First-principles data

With r2SCAN+rVV10, we obtain for In2S3 (Imm2) a G of 14.2 GPa, an E of 36.8 GPa, a Poisson coefficient of 0.29, a volumetric mass density of 4.18 g/cm³, a bulk modulus of elasticity of 29.0 GPa and a universal elastic anisotropy (AU) of 2.8. In the lab, In2S3 (I41/amd) shows a bulk modulus of 57 GPa (powder, 300 K, synchrotron X-ray diffraction in a diamond anvil cell). In the lab, In2S3 (β, I41/amd) shows a density of 4.63 g/cm³ (300 K).

Calculations on Ca2ScUO6 (P2_1/c) with r2SCAN+U yield an energy above hull (E_hull) of 0.0 meV atom⁻¹ and a volumetric mass density of 5.72 g/cm³.